Computed values

Within PBEsol+DMFT, Nb₅W in Cmmm is found to have a largest lasting moment of a d shell in the paramagnet of 0.145 μB, a largest instantaneous moment of a d shell of 1.740 μB and a mass enhancement of the quasiparticles of 1.098.

Within PBEsol, AgGaSe₂ in P-4m2 is found to have a volume of 24 Å³/atom. Experiment gives AgGaSe2 (I-42d) a volume of 24.26 Å³/atom (diffraction).

Within rVV10, Sn₂Pb₂SeTe₃ in R3m is found to have an energy of formation of -0.4 eV/atom.

Y2SbSe in P4/mmm was studied in LDA, where its volume equals 25 Å³/atom.

CdI2-type VI₂ was studied in LDA, where its net moment equals 1.0 μB/atom.

Within LDA, ScZn₂Ge in P4/mmm is found to have a density of states within about 0.2 eV of the Fermi level of 0.269 states/eV per atom and a mean Fermi velocity of 8.541 10⁵ m/s.

Within SevenNet-0 (machine-learned potential), InAl₃P₂Sb₂ in Cm is found to have a lowest optical phonon at the zone centre (negative if imaginary) of 49.03 cm⁻¹.

Within PET-OMAD-S (machine-learned potential), Sr₂FeH₆ in Fm-3m is found to have a bulk modulus of 49 GPa.

Within Stillinger-Weber (force field), HgZnSSe in R3m (-1.5% biaxial strain in the (0001) plane, other dimensions held) is found to have an energy relative to the unstrained cell of 5.278 meV/atom and a mean in-plane stress, positive in tension of -2.391 GPa.

Mg₃Y₆Cu₂Ni in Cmmm (+0.5% biaxial strain parallel to (010)) was studied in r²SCAN, where its volume equals 24 Å³/atom.

Within PET-OMat-S (machine-learned potential), ordered LaSn₀.₂₅Ge₀.₇₅ in Cm (-3% biaxial strain parallel to (010)) is found to have a lowest optical phonon at the zone centre (negative if imaginary) of 50.15 cm⁻¹.

Hf₃TaV₂ in P4mm was studied in PBEsol, where its calculated band gap equals 0.0 eV.

Within MACE-MPA-0 (machine-learned potential), TiVAl₂ in P4/mmm is found to have a volume of 15 Å³/atom.

Within PBEsol, Mg₅CdTe₆ in P31m is found to have a highest zone-centre vibration of the computed cell of 257.7 cm⁻¹.

Within r²SCAN, Sc₂O₃ in R-3c is found to have a highest zone-centre vibration of the computed cell of 649.3 cm⁻¹.

Within HISS, chalcopyrite ZnSiN₂ (-1% biaxial strain parallel to (110)) is found to have a lowest optical phonon at the zone centre (negative if imaginary) of 197.2 cm⁻¹.